trigonal CoCu3In4 (space group No. 156)
functional: PET-OMat-S (machine-learned potential)
volume: 19 A^3/atom

tetragonal C2Co3Mg2Ni3 (space group No. 99)
functional: r2SCAN
volume: 11 A^3/atom

cubic InLaLi2 (space group No. 225)
functional: PBEsol
volume: 22 A^3/atom

hexagonal BiC2GaTi4 (space group No. 187), ε_[0001] = +0.75%, uniaxial
functional: PET-OMat-S (machine-learned potential)
volume: 15 A^3/atom

trigonal AlAuGaP3 (space group No. 156)
functional: PET-OMat-S (machine-learned potential)
volume: 21 A^3/atom

orthorhombic Ga2In2P3Sb (space group No. 38)
functional: r2SCAN
volume: 25 A^3/atom

In4P3Sb (space group R3m)
functional: GFN1-xTB (tight binding)
volume: 28 A^3/atom

cubic GdInPt4 (space group No. 216)
functional: PBEsol
volume: 18 A^3/atom

tetragonal HfO6SnSr2 (space group No. 87), (001)-plane biaxial strain: -3%
functional: MACE-MPA-0 (machine-learned potential)
volume: 13 A^3/atom

cubic FeRu (space group No. 221)
functional: PET-OMat-S (machine-learned potential)
remark: not the ground state
volume: 13 A^3/atom

CoNiGe2 (space group Pmc21), +2% biaxial strain in the (100) plane
functional: PBE
volume: 14 A^3/atom

monoclinic Se6Sn2Zr (space group No. 12)
functional: optB88-vdW
volume: 27 A^3/atom

chalcopyrite AlCuS2 (space group No. 122), ε_[100] = +4.5%, uniaxial
functional: PBE
volume: 19 A^3/atom
experiment: unstrained AlCuS2 (I-42d): volume 18.38 Å³/atom (diffraction)

trigonal B2CdI8 (space group No. 164)
functional: PBE+D3(BJ)
volume: 40 A^3/atom

tetragonal BaMn2Sb2 (space group No. 139)
functional: PET-OMat-S (machine-learned potential)
remark: doubtful: it relaxed to a cell whose proportions differ from the given one's by over 8%
volume: 27 A^3/atom

Ta3Ru2 (space group P4/mmm), at 1.5 GPa
functional: SevenNet-l3i5 (machine-learned potential)
volume: 16 A^3/atom

monoclinic Ga2Na6Zn (space group No. 12)
functional: PET-MAD-S 1.6 (machine-learned potential)
volume: 26 A^3/atom

Ni3Al4 (space group C2/m), -0.5% uniaxial strain along [010]
functional: PBEsol
volume: 14 A^3/atom

orthorhombic AuCuSb (space group No. 25), (001)-plane biaxial strain: -1.5%
functional: PET-OMAD-S (machine-learned potential)
volume: 18 A^3/atom

pyrite-type PtSb2 (space group No. 205)
functional: PBEsol
volume: 22 A^3/atom
experiment: volume 22.28 Å³/atom (diffraction)

rhombohedral AlGaP2 (space group No. 160), 6 GPa
functional: PET-OMat-S (machine-learned potential)
volume: 20 A^3/atom

orthorhombic GeO (space group No. 64)
functional: r2SCAN+rVV10
volume: 15 A^3/atom

orthorhombic FeReZr (space group No. 38)
functional: PBE
volume: 16 A^3/atom

hexagonal MnTe (space group No. 194)
functional: PBE
volume: 24 A^3/atom
experiment: MnTe (Fm-3m): volume 26.73 Å³/atom (diffraction)

trigonal CdO2Zn (space group No. 156)
functional: PET-OMat-S+D3(BJ) (machine-learned potential)
volume: 14 A^3/atom

rhombohedral HfO4V (space group No. 166)
functional: SevenNet-0 (machine-learned potential)
volume: 10 A^3/atom

hexagonal N2TeTl2Zn3 (space group No. 191)
functional: LDA
volume: 24 A^3/atom

Co3Cu2 (space group P-3m1), +2.4% uniaxial strain along [0001]
functional: PBEsol
volume: 11 A^3/atom

hexagonal MoN2Ti (space group No. 187), (10-10)-plane biaxial strain: -2%
functional: PBEsol
volume: 9 A^3/atom

Tl2ClI (space group Amm2), -1.6% biaxial strain in the (001) plane
functional: optB88-vdW
volume: 36 A^3/atom

monoclinic As5Ga3In3Sb (space group No. 8), ε_[010] = +2.25%, uniaxial
functional: LDA
volume: 26 A^3/atom

Si-XII, (0001)-plane biaxial strain: -2%
functional: spline MEAM (force field)
remark: doubtful: this method may have relaxed the cell to another structure than the given one
volume: 17 A^3/atom
experiment: unstrained Si (Fd-3m): volume 20.02 Å³/atom (298 K, diffraction)